Simulation summary

CoH6LiSr2 (No. 225); r²SCAN+rVV10; net moment: 0.00 μB per atom
BrMg2P (No. 122); r²SCAN+rVV10; net moment: 0.00 μB per atom
BeFe2Si (No. 139); r2SCAN meta-GGA; spin polarisation of the current, negative for the minority spin: 0.0 %; lowest plasma frequency of any direction: 5.00 eV; highest plasma frequency of any direction: 6.54 eV; resistivity times mean free path: 7.6 10⁻¹⁶ Ω m²; resistivity times mean free path, along the best axis: 5.3 10⁻¹⁶ Ω m²; resistivity times mean free path, along the worst axis: 9.7 10⁻¹⁶ Ω m²
epsilon-indium sulfide; r²SCAN+rVV10; volume: 22.1 Å³ per atom [experiment: volume = 21.83 Å³/atom (diffraction)]
CaLiO4V (No. 63); r2SCAN meta-GGA; density: 3.06 g/cm³; cohesive energy: 5.61 eV/atom
Mo2NaO8Sc (No. 164); r2SCAN meta-GGA; volume: 15.5 Å³ per atom
CaAlCH (No. 129); r2SCAN meta-GGA; calculated band gap: 1.62 eV
B2NbRh2 (No. 127); r2SCAN meta-GGA; volume: 11.5 Å³ per atom